Y2W2O9 (P-1), on the lattice of La2W2O9 by HSE06 hybrid DFT -> calculated smallest direct gap 4.462 eV
BeZnS$_2$ (beryllium zinc sulfide) (Pmn2$_1$, #31) by DD-r2SCANH -> calculated smallest direct gap 4.409 eV
Sc$_3$GaN$_4$ (scandium gallium nitride) (Cmmm, #65), -0.5% (010) biaxial strain by N12-SX -> calculated smallest direct gap 1.568 eV
vacancy-ordered double perovskite Rb$_2$SnCl$_6$, under uniaxial strain of +1% in the [001] direction by vdW-DF-cx -> calculated smallest direct gap 2.471 eV; vs experiment: unstrained Rb2SnCl6 (Fm-3m): optical gap = 4.42 eV (powder, diffuse reflectance)
AlB$_4$P$_5$ (R3m, #160) by HISS (remark: doubtful) -> calculated smallest direct gap 2.465 eV
CsGeF$_3$ (R3c, #161) by HSE06 hybrid DFT -> calculated smallest direct gap 5.594 eV
In$_3$Ga$_2$AlN$_6$ (indium gallium aluminum nitride) (P3m1, #156) by HSE06 hybrid DFT -> calculated smallest direct gap 1.266 eV
Cs$_2$HfF$_6$ (cesium hafnium fluoride) (P-3m1, #164), in the unit cell of Fr$_2$HfF$_6$ by HSE06 hybrid DFT -> calculated smallest direct gap 9.331 eV
Rb$_2$AgRhH$_6$ (rubidium silver rhodium hydride) (P-3m1, #164), (0001) biaxial strain, ε$_∥$ = -4.5%, ε$_⊥$ = 0 by HSE12s -> calculated smallest direct gap 3.494 eV
Mg2SiO4 (P-3m1), +2.4% uniaxial strain along [1-100], other dimensions held by HSE06 hybrid DFT -> calculated smallest direct gap 6.499 eV; vs experiment: unstrained Mg2SiO4 (forsterite, Pnma): band gap = 8.7 eV (300 K, normal-incidence specular reflectance)
θ-Al$_2$O$_3$, under uniaxial strain of +2.4% in the [100] direction by DD-PBE0 -> calculated smallest direct gap 8.171 eV; vs experiment: unstrained Al2O3 (α (corundum), R-3c): band gap = 9.0 eV (approximate value)
Na$_4$BeAs$_2$ (sodium beryllium arsenide) (R-3m, #166) by HSE06 hybrid DFT -> calculated smallest direct gap 1.419 eV
AsOF (Pna21), +1% uniaxial strain along [001] by r2SCAN50 -> calculated smallest direct gap 8.549 eV
NaAg$_2$GaCl$_6$ (sodium silver gallium chloride) (R3, #146) by r2SCAN meta-GGA -> calculated smallest direct gap 2.626 eV
2H-GaAs, (11-20) biaxial strain, ε$_∥$ = +3%, ε$_⊥$ = 0 by TPSSh -> calculated smallest direct gap 0.546 eV, energy relative to the unstrained cell 19.54 meV/atom, mean in-plane stress, positive in tension 4.451 GPa; vs experiment: unstrained GaAs (zincblende, F-43m): band gap = 1.4 eV
Cd$_3$ZnS$_4$ (cadmium zinc sulfide) (P3m1, #156) by HISS -> calculated smallest direct gap 2.822 eV